Computed values

HfN4SnSr2 in No. 12 was studied in PBEsol, where its ρ equals 7.702 g/cm^3, its mean nearest-neighbor separation equals 2.327 Å, its unit-cell parameter a equals 11.78 Å, its lattice constant b equals 3.330 Å, its c-axis length equals 5.875 Å and its interaxial angle β in the conventional cell equals 98.68 degrees.

wurtzite OZn in No. 186 (+1% strain along the [11-20] axis, no transverse cell relaxation) was studied in PET-MAD-S 1.6 (machine-learned potential) (remark: without LO-TO splitting), where its highest Γ-point phonon frequency equals 537 cm-1. Experiment gives unstrained OZn (P63mc) a highest zone-centre phonon of 551.7 cm⁻¹ (single crystal, 10 K, inelastic neutron scattering).

Within LDA, AuCu3-type In3Sc is found to have a V/N of 21.3 Å³ per atom. In the lab, In3Sc (Pm-3m) shows a volume of 22.18 Å³/atom (diffraction).

An isolated sheet of CdCl2 (+0.8% in-plane biaxial strain) was studied in HSE06, where its calculated VBM–CBM gap equals 5.24 eV.

Within PET-OMat-S+D3(BJ) (machine-learned potential), AlAsGaSb in No. 160 is found to have a V/N of 25.7 Å³ per atom.

Within PET-OMAD-S (machine-learned potential), Mg3Na2P2S in P4/mmm is found to have an E_form of -0.58 eV atom⁻¹.

MgAl2O4 in Fd-3m (on the lattice of MgRh2O4) was studied in MACE-MPA-0 (machine-learned potential), where its incompressibility equals 84 GPa. When MgAl2O4 (cubic spinel, Fd-3m) is measured, the bulk modulus is 194 GPa (single crystal, high-pressure single-crystal XRD).

Within r2SCAN, ordered Sc0.5In0.5N in No. 12 is found to have a V/N of 12.1 Å³ per atom.

BaO6SrTiZr in No. 47 was studied in rVV10+U, where its calculated VBM–CBM gap equals 2.49 eV.

ordered Sn0.25Si0.75O2 in No. 5 (-1.2% isotropic strain within the (001) plane) was studied in rigid-ion Morse (force field), where its energy difference ΔE with respect to the unstrained lattice equals 0.468 meV per atom and its average in-plane stress (σ_xx + σ_yy)/2 (tensile > 0) equals -0.436 GPa.

Within EAM (force field), CoAl in P213 (+1.5% biaxial strain in the (111) plane) is found to have an energy difference ΔE with respect to the unstrained lattice of 4.296 meV per atom and an average in-plane stress (σ_xx + σ_yy)/2 (tensile > 0) of 4.141 GPa.

B5InN6 in No. 189 (at p = 4 GPa) was studied in rev-vdW-DF2, where its electron effective mass equals 0.31 m_e.

Within LDA, tetragonal O3RuSr in No. 140 (+3% strain along the [110] axis, no transverse cell relaxation) is found to have a DOS within ~0.2 eV of E_F of 0.710 states/eV per atom, a spin polarization P close to the Fermi level of -14.72 % and a largest single-site spin moment (m_max) of 0.968 μ_B. In experiments on O3RuSr (Pnma), the ordered moment is 1.4 μB (for Ru, at a low temperature, by neutron diffraction, on a powder).

Within rev-vdW-DF2, C2TaW in No. 166 (+2.4% strain along the [1-100] axis, no transverse cell relaxation) is found to have a mean Fermi velocity ⟨v_F⟩ of 7.036 10⁵ m/s.

Within PBE+U, FeO5SrY2 in No. 127 is found to have a V/N of 13.6 Å³ per atom.

CoNiPd2 in No. 25 was studied in LDA, where its calculated VBM–CBM gap equals 0.00 eV.

Mo2Se7TeW2 in No. 6 (-0.75% isotropic strain within the (100) plane) was studied in rev-vdW-DF2 (remark: doubtful), where its electron effective mass equals 0.57 m_e.

Within PBE, ordered PbS0.5Se0.5 in No. 11 (+2.4% [001] uniaxial strain) is found to have a V/N of 28.8 Å³ per atom.

Within MACE-MPA-0 (machine-learned potential), AlB3N2P2 in No. 156 (remark: without LO-TO splitting) is found to have a highest Γ-point phonon frequency of 805 cm-1.

Within PBEsol, AlAs3Ga3Sb in No. 156 is found to have an E_form of -0.23 eV atom⁻¹.

MgMoO4 in No. 141 (in the MgCrO4 lattice) was studied in PBEsol, where its calculated minimum direct band gap equals 3.545 eV. As measured, MgMoO4 (C2/m) has an optical gap of 4.97 eV (the energy at which the edge's Urbach tails converge, from 100 to 500 K, by optical absorption, on a single crystal).

GaIn2Sb3 in No. 44 was studied in r2SCAN, where its longest In bond length in the first coordination shell equals 2.837 Å.

IrPt2Ni2Si4 in P3m1 was studied in MACE-MPA-0 (machine-learned potential), where its C11 equals 171.0 GPa, its C12 equals 145.6 GPa, its C13 equals 102.1 GPa, its C33 equals 204.0 GPa and its C44 equals -50.02 GPa.

Ag4CTe6O in P-62m was studied in PBE+D3, where its E_form equals 0.28 eV atom⁻¹.